Simulation summary

* A15 V3Ga [Pm-3n]: AM05 theoretical electronic band gap 0.0 eV; vs observed: band gap 0 eV (a metal, no gap)